First-principles data

At the PET-OMAD-S+D3(BJ) (machine-learned potential) level, monoclinic Mg2CdCl6 [C2/m, #12] shows a formation energy of -1.73 eV per atom. At the DFT-PBE level, D022 TiAl3 [I4/mmm] shows a volume of 15.9 Å³ per atom. According to DFT-PBE, PdSe [P42/m] has a density of states within about 0.4 eV of the Fermi level of 0.251 states/eV per atom. According to DFT-PBEsol, gallium phosphide (GaP) has a volume of 20.1 Å³ per atom. In experiments on GaP (F-43m), the volume is 20.24 Å³/atom (diffraction). At the DFT-PBEsol level, tetragonal Ta5Nb2Ru7 [P4/mmm, #123] (biaxially strained by +4.5% in the (001) plane) shows a strain normal to the (001) plane of -9.516 %. According to GW (G₀W₀@PBE), orthorhombic BST50 (BaSrTi2O6) [Amm2, #38] has a calculated band gap of 3.34 eV. When Ba0.5Sr0.5TiO3 (alloy, Pm-3m) is measured, the optical gap is 3.05 eV (film, spin-coated at 5500 rpm on Si(100), annealed 850 C, reflectance Tauc plot). According to PBE+D3(BJ), hexagonal indium arsenide (InAs) [P6_3/mmc, #194] (remark: without LO-TO splitting) has a highest zone-center phonon frequency of 139 cm⁻¹. In the lab, InAs (zincblende, F-43m) shows a highest zone-centre phonon of 217.4 cm⁻¹ (300 K, polarized micro-Raman). According to MACE-MPA-0 (machine-learned potential), Ga2AlInAs3Sb [Pmm2] (-3% biaxial strain in the (010) plane) has an energy relative to the unstrained cell of 15.31 meV/atom and a mean in-plane stress, positive in tension of -3.099 GPa. According to DFT-PBEsol, trigonal Cu2GaAlO4 [P-3m1, #164] (biaxially strained by -1.2% in the (0001) plane) has a lattice constant a of 2.877 Å, a lattice constant c of 11.42 Å, a density of 5.839 g/cm³, a mean distance to the nearest neighbour of 1.873 Å, a shortest distance from Cu to its first shell of neighbours of 1.849 Å and a longest distance from Cu to its first shell of neighbours of 1.855 Å. At the GW (G₀W₀@PBEsol) level, rhombohedral GaAlN2 [R-3m, #166] shows a calculated smallest direct gap of 4.243 eV. At the DFT-PBEsol level, orthorhombic Ni2PAs [Amm2, #38] shows a lattice constant a of 4.924 Å, a lattice constant b of 3.495 Å, a lattice constant c of 18.15 Å, a density of 7.125 g/cm³ and a mean distance to the nearest neighbour of 2.351 Å. According to DFT-r2SCAN, Na3AsSe3 [R3c] has a mean electron effective mass of 0.94 electron masses. According to DFT-PBE, tetragonal WMoO6 [P4mm, #99] (biaxially strained by -0.75% in the (001) plane) has an energy relative to the unstrained cell of 1.982 meV/atom and a mean in-plane stress, positive in tension of -2.764 GPa. According to PET-OMAD-S (machine-learned potential), Nb2V2CN3 [Cm] (-3% uniaxial strain along [001]) has an energy relative to the unstrained cell of 9.965 meV/atom and a uniaxial stress, positive in tension of -10.86 GPa. According to MEAM (force field), orthorhombic Mn3Fe9Co4 [Pmmm, #47] (under uniaxial strain of +0.75% in the [001] direction) has an energy relative to the unstrained cell of 0.213 meV/atom and a uniaxial stress, positive in tension of 0.771 GPa. According to DFT-PBEsol, rhombohedral MgZnO2 [R3m, #160] (biaxially strained by -1.6% in the (0001) plane) has a lattice constant a of 3.183 Å, a lattice constant c of 15.90 Å, a density of 4.347 g/cm³, a mean distance to the nearest neighbour of 1.957 Å, a shortest distance from O to its first shell of neighbours of 1.948 Å and a longest distance from O to its first shell of neighbours of 1.973 Å. At the PBE0 level, zincblende zinc oxide shows a calculated smallest direct gap of 2.982 eV. Experimentally, it has a band gap of 3.27 eV (zinc blende). According to EAM (force field), Fe7Pt [Cmmm] has a lowest optical phonon at the zone centre (negative if imaginary) of 105.8 cm⁻¹. At the DFT-PBEsol level, monoclinic Pb4SSe2Te [C2/m, #12] (under uniaxial strain of +1% in the [010] direction) (remark: doubtful: the gap is so narrow that the bands may be inverted) shows a hole mass (harmonic mean over directions) of 0.111 m_e. According to DFT-PBEsol, tetragonal NiMn [P4/mmm, #123] has a largest spin moment on one atom of 2.624 μB. According to SevenNet-l3i5 (machine-learned potential), trigonal Al6PAs5 [P3m1, #156] has an elastic constant C44 of 28.49 GPa, a Poisson's ratio (Hill average) of 0.294, a Vickers hardness (empirical estimate) of 4.928 GPa, a longitudinal speed of sound in a polycrystal of 5.729 km/s, a transverse speed of sound in a polycrystal of 3.093 km/s and an elastic Debye temperature of 361.3 K. According to DFT-PBEsol, hexagonal Y2InGaSe6 [P-6m2, #187] (4 GPa) has a volume of 25.4 Å³ per atom. At the MACE-MPA-0+D3(BJ) (machine-learned potential) level, rhombohedral BiSbS3 [R3m, #160] shows a volume of 24.8 Å³ per atom. According to DFT-PBE, trigonal VTa [P-3m1, #164] has a volume of 16.5 Å³ per atom. According to LAK, tetragonal Hf2GeSiO8 [I-4, #82] has a mean electron effective mass of 1.48 electron masses. At the DFT-PBEsol level, trigonal Rb3BiSbCl9 [P3m1, #156] (cell parameters taken from Cs3BiSbCl9) shows a calculated band gap of 2.70 eV. According to PET-OMat-S (machine-learned potential), Al2V3Mo3 [Pmm2] has a lowest optical phonon at the zone centre (negative if imaginary) of 102.8 cm⁻¹. According to DFT-r2SCAN, trigonal BaSr2Mn6O12 [P3, #143] has a largest spin moment on one atom of 3.860 μB. According to DFT-PBE, orthorhombic Hf2Ti3SiCN3 [Imm2, #44] has a calculated band gap of 0.00 eV. At the DFT-PBE level, cubic perovskite neodymium cobaltite shows a calculated band gap of 0.00 eV. At the HSEsol level, cubic lithium oxide (Li2O) [Pn-3m, #224] shows a calculated smallest direct gap of 4.652 eV. According to SevenNet-l3i5 (machine-learned potential), TiSnS4 [Imma] (-1% uniaxial strain along [010]) has an energy relative to the unstrained cell of 0.353 meV/atom and a uniaxial stress, positive in tension of -0.504 GPa.